Simulation summary

hcp Re by PBEsol -> unit-cell edge length a 2.751 Å, length of lattice vector c 4.442 Å [experiment: a = 2.76, c = 4.46 Å (hcp, 298 K)]
Zr2SSe2Te (Pm) by PBE+D3(BJ) -> unit-cell edge length a 6.241 Å, lattice parameter b 3.734 Å, length of lattice vector c 6.486 Å, crystal density 5.493 g/cm^3, mean distance to the closest neighbouring atom 2.651 Å, conventional unit-cell parameter β 90.64 deg
Cd₂STe (P3m1) by PBEsol -> unit-cell edge length a 4.337 Å, length of lattice vector c 7.125 Å
Ga₂SbAs (Pmm2) by PBE -> unit-cell edge length a 4.240 Å, lattice parameter b 12.77 Å, length of lattice vector c 5.963 Å
GaInP₂ (C2/m) by PBE -> unit-cell edge length a 6.550 Å, lattice parameter b 3.772 Å, length of lattice vector c 6.588 Å
In₄AlAsSb₄ (Cm), Mg substituting for In (Mg_In) (site 1 of 4), 1 of 12 replaced by r2SCAN -> unit-cell edge length a 7.791 Å, lattice parameter b 4.500 Å, length of lattice vector c 18.73 Å, avg. dopant–NN distance (4 neighbors) 2.771 Å, atomic volume change ΔΩ/Ω0 -0.684 %
Zn6S2Se3Te (Pm) by r2SCAN -> unit-cell edge length a 6.919 Å, lattice parameter b 3.998 Å, length of lattice vector c 9.777 Å
Ti₂InN MAX phase, Zn substituting for In (Zn_In), with 12.5% zinc by PBEsol -> unit-cell edge length a 3.043 Å, length of lattice vector c 13.82 Å, avg. dopant–NN distance (12 neighbors) 2.976 Å, atomic volume change ΔΩ/Ω0 -1.091 %
W₂Ta (P3̄m1), Nb substituting for Ta (Nb_Ta), 1 of 9 replaced by PBE -> unit-cell edge length a 4.550 Å, length of lattice vector c 2.798 Å, avg. dopant–NN distance (8 neighbors) 2.792 Å, atomic volume change ΔΩ/Ω0 -0.020 %
Ga₃Al₂As₄Sb (R3m), Se substituting for As (Se_As) (site 4 of 4), with 25% selenium by PBEsol -> unit-cell edge length a 4.148 Å, length of lattice vector c 49.07 Å, avg. dopant–NN distance (4 neighbors) 2.503 Å, atomic volume change ΔΩ/Ω0 1.793 %
Ga₃AlN₄ (Cm) by PBEsol -> unit-cell edge length a 11.65 Å, lattice parameter b 3.165 Å, length of lattice vector c 5.478 Å, crystal density 5.441 g/cm^3, mean distance to the closest neighbouring atom 1.920 Å, conventional unit-cell parameter β 118.0 deg
Ga4TeSe2S (P3m1), Zn substituting for Ga (site 3 of 4), 1 in 16 by PBE+D3(BJ) -> unit-cell edge length a 3.807 Å, length of lattice vector c 15.95 Å, avg. dopant–NN distance (4 neighbors) 2.446 Å, atomic volume change ΔΩ/Ω0 -1.494 %
GeSiO₄ (C2) by PBE -> unit-cell edge length a 7.061 Å, lattice parameter b 7.971 Å, length of lattice vector c 7.090 Å, conventional unit-cell parameter β 102.0 deg
TiPtSe3Te, I substituting for Te in a sheet, 1 in 6 by PBEsol -> unit-cell edge length a 3.590 Å, lattice parameter b 6.070 Å, thickness between the outermost atoms 3.816 Å, avg. dopant–NN distance (3 neighbors) 3.026 Å, change in the in-plane area per atom 0.019 %
GaSc₃O₆ (R3̄), Zr substituting for Sc (Zr_Sc) (site 1 of 2), 1 of 12 replaced by r2SCAN -> unit-cell edge length a 5.268 Å, length of lattice vector c 14.64 Å, avg. dopant–NN distance (6 neighbors) 2.116 Å, atomic volume change ΔΩ/Ω0 0.844 %
SnPbGe₂Se₄ (Pm), In substituting for Ge (In_Ge) (site 2 of 2), (001) biaxial strain ε∥ = +2.25% (ordered-cell indexing), 1 of 8 sublattice sites by rVV10 -> unit-cell edge length a 4.625 Å, lattice parameter b 4.242 Å, length of lattice vector c 11.51 Å, avg. dopant–NN distance (3 neighbors) 2.907 Å, atomic volume change ΔΩ/Ω0 0.156 %
B2 CuPd (Pm-3m) by PBEsol -> unit-cell edge length a 2.963 Å [experiment: a = 2.988 Å]
GaAlAs₂ (Cm), Se substituting for As (Se_As) (site 1 of 4), with 6.25% selenium, at -0.8% equibiaxial strain parallel to the (100) plane ({0001} in the hexagonal setting) by PBEsol -> unit-cell edge length a 14.95 Å, lattice parameter b 3.983 Å, length of lattice vector c 6.884 Å, avg. dopant–NN distance (4 neighbors) 2.545 Å, atomic volume change ΔΩ/Ω0 0.233 %
PbGeC₂ (P3m1) by PBE -> unit-cell edge length a 3.501 Å, length of lattice vector c 5.809 Å, crystal density 8.181 g/cm^3, mean distance to the closest neighbouring atom 2.067 Å, average distance between Ge and its 4 nearest neighbours 2.076 Å
Al₂O₃ (Pnnm) by PBE -> unit-cell edge length a 4.708 Å, lattice parameter b 9.707 Å, length of lattice vector c 3.024 Å
TiMoC (P3m1), B substituting for C, 1 in 9 by PBE -> unit-cell edge length a 3.020 Å, length of lattice vector c 4.830 Å, avg. dopant–NN distance (6 neighbors) 2.166 Å, atomic volume change ΔΩ/Ω0 0.499 %
La₃YO₆ (P3m1), F substituting for O (F_O) (site 4 of 6), 1 of 18 replaced by PBEsol -> unit-cell edge length a 3.850 Å, length of lattice vector c 11.99 Å, avg. dopant–NN distance (4 neighbors) 2.459 Å, atomic volume change ΔΩ/Ω0 0.394 %
Zn₂SSe (P3m1), P substituting for S (P_S) (site 2 of 2), with 25% phosphorus by LDA -> unit-cell edge length a 3.820 Å, length of lattice vector c 12.76 Å, avg. dopant–NN distance (4 neighbors) 2.337 Å, atomic volume change ΔΩ/Ω0 0.018 %
NbSnS₃Se (Cm), N substituting for S (N_S) (site 5 of 6), 1 of 18 replaced by r2SCAN+D3(BJ) -> unit-cell edge length a 13.42 Å, lattice parameter b 3.581 Å, length of lattice vector c 12.98 Å, mean distance between the dopant and the closest atom 1.834 Å, atomic volume change ΔΩ/Ω0 -1.633 %
trigonal Te (P3121) by PBE -> unit-cell edge length a 4.518 Å, length of lattice vector c 5.953 Å [experiment: a = 4.45, c = 5.92 Å (hexagonal)]
CuZn (R3̄m) by PBEsol -> unit-cell edge length a 4.111 Å, length of lattice vector c 5.066 Å, crystal density 8.662 g/cm^3, mean distance to the closest neighbouring atom 2.519 Å, average distance between Zn and its 8 nearest neighbours 2.523 Å [experiment: CuZn (zhanghengite, Pm-3m): density = 8.32 g/cm³ (calculated from X-ray cell)]
MnFe₂Si (Fm3̄m), Cu substituting for Mn (Cu_Mn), 1 of 8 replaced by PBEsol -> unit-cell edge length a 5.518 Å, avg. dopant–NN distance (8 neighbors) 2.428 Å, atomic volume change ΔΩ/Ω0 -0.199 %
Mo₄S₇Se (P3m1), In substituting for Mo (In_Mo) (site 3 of 4), 1 of 16 replaced by PBE+D3(BJ) -> unit-cell edge length a 3.183 Å, length of lattice vector c 24.36 Å, avg. dopant–NN distance (6 neighbors) 2.613 Å, atomic volume change ΔΩ/Ω0 1.215 %
ZnPS₃ (C2/m), Bi substituting for S (Bi_S) (site 1 of 2), 1 of 18 replaced by rev-vdW-DF2 -> unit-cell edge length a 5.996 Å, lattice parameter b 10.47 Å, length of lattice vector c 6.832 Å, mean distance between the dopant and the closest atom 2.682 Å, atomic volume change ΔΩ/Ω0 3.543 %
GeS, 2D sheet by LDA -> unit-cell edge length a 3.792 Å, mean distance to the closest neighbouring atom 2.340 Å, thickness between the outermost atoms 2.340 Å, average distance between Ge and its 5 nearest neighbours 2.613 Å
In₂Ga₄PAs₅ (Pmm2) by PBEsol -> unit-cell edge length a 4.075 Å, lattice parameter b 12.21 Å, length of lattice vector c 5.768 Å
MgZn3O4 (P3m1), Li substituting for Mg, 1 in 4 by r2SCAN -> unit-cell edge length a 3.235 Å, length of lattice vector c 10.37 Å, avg. dopant–NN distance (4 neighbors) 1.982 Å, atomic volume change ΔΩ/Ω0 -1.019 %